First-principles data

## AgPt3Cu2Al3 (Pmm2)
PBEsol results
V/N: 16.4 Å³/atom

## MgZrTe2 (No. 194)
PBEsol results
remark: without LO-TO splitting
maximum zone-center phonon frequency (no LO-TO splitting): 282 cm⁻¹

## LiZrNiIn (No. 129)
PBEsol results
lowest zone-center optical phonon frequency (negative if imaginary): 68.76 cm⁻¹

## LiAgBa2Te2F2 (P-4m2)
DD-r2SCANH results
calculated smallest direct gap: 3.530 eV

## NiAuSn4 (No. 123)
PBEsol results
DOS near EF (about ±0.2 eV): 0.431 states/eV per atom

## Ga2B4As3Sb3 (No. 156)
PBEsol results
elastic modulus C33: 218.1 GPa
elastic modulus C44: 57.65 GPa
Poisson's ratio (Hill): 0.211
empirical-model Hv: 10.12 GPa
longitudinal acoustic velocity (polycrystalline average): 5.657 km s⁻¹
polycrystalline transverse sound velocity: 3.425 km s⁻¹

## MgTiZnGa (No. 47)
rMS-RPBEl results
formation energy per atom: -0.27 eV atom⁻¹

## BeMg3SeTe3 (No. 38)
WC results
remark: doubtful: it includes the strain energy of another functional's geometry
formation energy per atom: -0.79 eV atom⁻¹

## MnCu2SO6 (No. 146)
CHGNet 0.3.0 (machine-learned potential) results
lowest zone-center optical phonon frequency (negative if imaginary): -39.99 cm⁻¹

## WAu5 (Cmmm)
EAM (force field) results
remark: doubtful: it relaxed to a cell whose proportions differ from the given one's by over 8%; without LO-TO splitting
maximum zone-center phonon frequency (no LO-TO splitting): 127 cm⁻¹

## PbBiAsS5 (No. 2)
HSE06 results
V/N: 26.6 Å³/atom

## Nb6CoRh (No. 115)
MACE-MPA-0 (machine-learned potential) results
V/N: 16.8 Å³/atom

## Zn2In3AlO8 (No. 166)
r2SCAN results
remark: doubtful
mh* (harmonic average over directions): 1.441 m_e

## KInBr3 (No. 146)
evGW0@r2SCAN results
calculated energy band gap: 3.62 eV

## C5H3I2N (No. 42)
PBEsol+D3(BJ) results
electron effective mass m*: 0.76 m_e

## TiVPb2S8 (P-3m1)
PET-OMat-S (machine-learned potential) results
remark: doubtful: it includes the strain energy of another functional's geometry
formation energy per atom: -0.41 eV atom⁻¹

## COSe (No. 160), under 4 GPa pressure
rVV10 results
mh* (harmonic average over directions): 1.557 m_e

## LaLu2TaO7 (No. 63), (001)-plane biaxial strain: +1.5%
HSE06 results
onset of the high-absorption region (α ≥ 10/μm): 5.820 eV
optical reflectance for 589 nm light: 11.79 %
refractive index n (λ = 589 nm): 2.046
optical extinction coefficient at a wavelength of 589 nm: 0.000
refractive index n (λ = 193 nm): 2.776
optical extinction coefficient at a wavelength of 193 nm: 0.653

## HfZr3Sb2As2 (No. 156)
r2SCAN+SOC results
calculated energy band gap: 0.00 eV

## ZnS (P3m1)
LAK results
calculated smallest direct gap: 3.111 eV
observed: ZnS (sphalerite, F-43m): band gap = 3.7 eV (0 K)

## TaPt4Al5 (No. 123)
r2SCAN results
V/N: 14.8 Å³/atom

## KMnC3N3 (No. 225)
MN15-L results
net spin moment: 0.12 μB per atom

## Ti4FeCo3 (No. 139), I4/mmm chemical order, 42% hetero-pairs
EAM (force field) results
total energy with respect to the P4/mmm-ordered phase: -3.390 meV per atom

## Mg6MnAs2 (No. 189)
LDA results
net spin moment: 0.38 μB per atom

## Pd7Al3 (No. 12), (010)-plane biaxial strain: -2.4%
SevenNet-l3i5 (machine-learned potential) results
V/N: 14.6 Å³/atom

## NaMnHf2F11 (No. 12)
PBE+U results
lattice parameter a: 9.273 Å
lattice parameter b: 6.894 Å
lattice parameter c: 7.826 Å
conventional-cell β: 115.8 deg

## CsLaTa2O6 (No. 225)
optB88-vdW results
DOS near EF (about ±0.2 eV): 0.310 states/eV per atom

## CaMn2P2 (No. 139), (001)-plane biaxial strain: +0.5%
LDA results
net spin moment: 0.35 μB per atom

## V3Mo3Sn2 (No. 148)
PBEsol results
formation energy per atom: -0.11 eV atom⁻¹

## orthorhombic tridymite (silica) (No. 20)
PBEsol+D3 results
calculated smallest direct gap: 5.716 eV
observed: SiO2 (P42/mnm): optical gap = 8.75 eV (single crystal, 290 K, optical absorption threshold)

## PuRhIn (No. 189)
r2SCAN results
remark: not the ground state
formation energy per atom: -0.70 eV atom⁻¹

## AgCu5 (No. 189)
HISS results
V/N: 13.0 Å³/atom